Computed values

According to r²SCAN, an As substitutional on Si (next to 4 Co and 6 Ni) in CoNi3Si2 (space group Pmc21) (sublattice concentration 1/8) has a density of states within about 0.4 eV of the Fermi level of 0.452 states/eV per atom.

According to r²SCAN, Nb3AsP2 (space group C2) has a lattice constant a of 4.778 Å, a lattice constant b of 11.58 Å and a lattice constant c of 7.534 Å.

At the GGA-PBE level, the (110) surface of tetragonal AgInSe2 (4.4 Å thick) shows a surface energy of 0.22 J/m2.

At the GGA-PBEsol level, a Bi substitutional on Cd (site 1 of 3) in BeCd3Zn2S6 (space group P3m1) (sublattice concentration 1/9) shows a substitution energy of 2.43 eV.

At the PBE+D3(BJ) level, the (0001) surface of beta-Sn3N4 (5.2 Å thick) (remark: doubtful: it includes the strain energy of another functional's geometry) shows a surface energy of 1.77 J/m2.

According to GGA-PBEsol, the (001) surface of MoAl12 (space group Im-3) (7.5 Å thick) has a calculated band gap of 0.00 eV.

According to r²SCAN+rVV10, a neutral missing S atom in Pb3S2Se (space group Immm) (relative to the pure elements, supercell of 30 atoms) (remark: doubtful: it includes the strain energy of another functional's geometry) has a formation energy of 2.37 eV.

At the rVV10 level, ScHf3 (space group P63/mmc) (remark: doubtful: it includes the strain energy of another functional's geometry) shows a formation energy of -0.01 eV/atom.

At the GGA-PBE level, a neutral Ge antisite on the Si site (site 5 of 6) in Si2CGe (space group P3m1) (36 atoms per supercell) shows a density of states within about 0.4 eV of the Fermi level of 0.181 states/eV per atom.

At the GGA-PBE level, Li4H3O3Br (space group P21/m) shows a formation energy of -1.61 eV/atom.

According to DFT-LDA, a (110) film of YPtCd (about 8 Å thick, with Hg for the outermost Cd) has a work function of 4.11 eV.

According to rVV10, a free-standing 2D crystal of NbW2S6 (space group Cm) (1-layer slab) has a formation energy of -0.90 eV/atom.

According to PBE0, a S substitutional on I in AgO4I (space group I-42m) (sublattice concentration 1/4) (remark: doubtful) has a net spin moment of the cell of 0.000 μB and a largest spin moment on one atom of 0.000 μB.

At the GGA-PBE level, the (110) surface of MgO (space group Fm-3m) (13.4 Å film) (remark: doubtful: it includes the strain energy of another functional's geometry) shows a surface energy of 2.16 J/m2. In the lab, MgO (Fm-3m) shows a mean surface energy of 1 J/m² (298 K, in vacuum).

At the PET-OMat-S (machine-learned potential) level, MgZn2S2Se (space group I-4m2) shows a lowest optical phonon at the zone centre (negative if imaginary) of 71.14 cm⁻¹.

At the GGA-PBE level, hexagonal LiI shows a volume of 33.6 Å³/atom. Measurements on LiI (Fm-3m) find a volume of 27.00 Å³/atom (diffraction).

According to r²SCAN, a neutral native Ge interstitial in SnSi4C2Ge3 (space group Cm) (30 atoms per supercell) has a largest shift of a host atom of 1.414 Å.

According to PET-OMAD-S (machine-learned potential), the (11-20) surface of Ca2N (space group R-3m) (3.6 Å thick) has a surface energy of 0.51 J/m2.

At the PBE0@PBE level, the (11-20) surface of CdZn3S2Se2 (space group P3m1) (10.0 Å thick) shows a calculated band gap of 3.31 eV.

At the DFT-LDA level, a (10-10) thin film of Fe2Ni (t_film ≈ 10 Å, surface ∥ parent {211}_cubic) shows a lattice constant a of 2.373 Å, a lattice constant b of 3.900 Å, a mean distance to the nearest neighbour of 2.312 Å and a height between the outermost atoms of 8.795 Å.

At the GGA-PBEsol level, Al3P2As (space group Imm2) shows a volume of 21.2 Å³/atom.

At the GGA-PBEsol level, the (111) surface of PdTe2 (space group Pa-3) (3.8 Å film) (remark: doubtful) shows a work function of 4.85 eV.

At the r²SCAN level, the (11-20) surface of NaSnP (space group P63mc) (7.9 Å thick) shows an ionization potential of 3.81 eV.

According to PBE+D3(BJ), Sn2GeSe6 (space group C2/m) has a lattice constant a of 13.53 Å, a lattice constant b of 3.776 Å, a lattice constant c of 8.849 Å, a density of 5.926 g/cm³, a mean distance to the nearest neighbour of 2.644 Å and a β of the conventional cell of 103.7 °.

At the r²SCAN+rVV10 level, a (100) thin film of ZrO2 (roughly 8 Å in thickness, outermost O sites occupied by S) shows an electron affinity of 5.22 eV.

At the GGA-PBEsol level, the (010) surface of Cu2GeSe3 (space group Cc) (11.7 Å film) shows a mean distance to the nearest neighbour of 2.367 Å, a distance between the film's outermost nuclei of 10.29 Å and a shortest distance between two atoms of 2.327 Å.

At the PBE+D3(BJ) level, a sheet of RuPd4AlI2 (space group I4/mmm) (1 layer) shows a calculated band gap of 0.00 eV.

At the GGA-PBE level, a Co substitutional on Pt in half-Heusler TiPtGe (space group F-43m) (sublattice concentration 1/8) shows a lattice constant a of 5.949 Å, a mean distance from the doped site to its 8 nearest neighbours of 2.468 Å and a change in volume per atom of -1.920 %.

According to SCAN, the (110) surface of ZrPtSi (space group F-43m) (10.7 Å thick) (remark: doubtful: it includes the strain energy of another functional's geometry) has a surface energy of 2.23 J/m2.

According to r²SCAN, a neutral Ga vacancy in GaAl3As3Bi (space group R3m) (32-atom cell) (remark: doubtful: the moment doesn't fit the electron count, so bands are partly filled on this k-mesh) has a net spin moment of the cell of 1.223 μB and a largest spin moment on one atom of 0.183 μB.

At the GGA-PBEsol level, the (110) surface of Cu (6.3 Å thick) shows a work function of 4.47 eV. As measured, the (110) surface of Cu (Fm-3m) has a work function of 4.7 eV (fcc, (110) face).

At the EAM (force field) level, the (110) surface of PtAgCu2 (space group Pmm2) (4.4 Å film) (remark: doubtful) shows a surface energy of 1.56 J/m2.